Computed values

With PET-OMat-S+D3(BJ) (machine-learned potential), we obtain for MgZnO2 [P3m1] (+2.4% biaxial strain in the (0001) plane) (remark: without LO-TO splitting) a top optical phonon of 516 cm⁻¹.
With PBEsol, we obtain for SrTi2GeO6 [P4/mmm, #123] (at 6 GPa) a volume of 11.2 Å³ per atom.
With MACE-MPA-0 (machine-learned potential), we obtain for CuGaS2 [P63/mmc, #194] (remark: without LO-TO splitting) a top optical phonon of 463 cm⁻¹. Experimentally, CuGaS2 (chalcopyrite, I-42d) has a highest zone-centre phonon of 372 cm⁻¹ (Raman spectroscopy).
With LDA, we obtain for Ca4GeBr4 [P-43m, #215] a calculated smallest direct gap of 0.337 eV.
With PBE, we obtain for RuTaO4 [Cmmm, #65] a volume of 11.5 Å³ per atom.
With PBE, we obtain for Y2Co11Ni6 [R-3m, #166] an energy of formation of -0.15 eV per atom.
Calculations on ScNbO4 [P21, #4] with MACE-MPA-0 (machine-learned potential) (remark: without LO-TO splitting) yield a top optical phonon of 744 cm⁻¹.
Calculations on FeTaS4 [P-6m2, #187] (+4.5% biaxial strain in the (0001) plane) with WC yield a net moment of 0.28 μB per atom.
Calculations on RbAu [Pm-3m] with LDA yield a bulk modulus of 23 GPa.
Calculations on HfTa [Cmmm] (on the lattice of TiTa) with LDA+SOC yield a calculated band gap of 0.00 eV.
Calculations on CdZn5S5Se [P3m1, #156] (-1% biaxial strain in the (11-20) plane) with PBE yield a strain normal to the (11-20) plane of 0.873 %.
Calculations on Sr2OI2 [Ibam, #72] (+1% biaxial strain in the (100) plane) with PBE yield a volume of 33.1 Å³ per atom. In experiments on unstrained Sr2OI2 (Ibam), the volume is 31.09 Å³/atom (173 K, diffraction).
With PBEsol, we obtain for CsKY2Cd2N4 [I-42m, #121] (-0.8% biaxial strain in the (001) plane) a strain normal to the (001) plane of 0.304 %.
Calculations on w-BN [P63mc] (-3% biaxial strain in the (10-10) plane) with r2SCAN yield a calculated smallest direct gap of 8.421 eV. When BN (hexagonal (layered), P63/mmc) is measured, the smallest direct gap is 6.42 eV (film, 300 K, photocurrent excitation spectroscopy).
With LDA, we obtain for W3MoSe6Te2 [P3m1, #156] (+0.75% biaxial strain in the (0001) plane) a volume of 20.8 Å³ per atom.
With r2SCAN, we obtain for GaAlPSb [Pmm2, #25] a lowest optical phonon at the zone centre (negative if imaginary) of 84.07 cm⁻¹.
With r2SCAN, we obtain for Nb2Se3 [P21/m, #11] (-0.5% biaxial strain in the (001) plane) a density of states within about 0.2 eV of the Fermi level of 0.462 states/eV per atom, an energy relative to the unstrained cell of 0.580 meV/atom and a mean in-plane stress, positive in tension of -0.633 GPa.
Calculations on GeSi3C4 [P3m1] with GLLB-SC yield a mean electron mass of 0.37 electron masses.
Calculations on hexagonal Co2Ge [P63/mmc] (at 4.5 GPa) with r2SCAN yield a volume of 11.0 Å³ per atom.
With PET-MAD-S 1.6 (machine-learned potential), we obtain for ScYN2 [P3m1, #156] an energy of formation of -1.92 eV per atom.
Calculations on inverse perovskite LiSrH3 with PBEsol yield a calculated band gap of 1.59 eV.
With PBEsol, we obtain for LaInO3 [R-3c, #167] a calculated smallest direct gap of 2.975 eV.
Calculations on BaSrTa2O6 [P4/mmm, #123] with LAK yield a calculated band gap of 0.00 eV.
Calculations on PbHfO3 [Amm2, #38] with PBE yield an energy of formation of -2.58 eV per atom.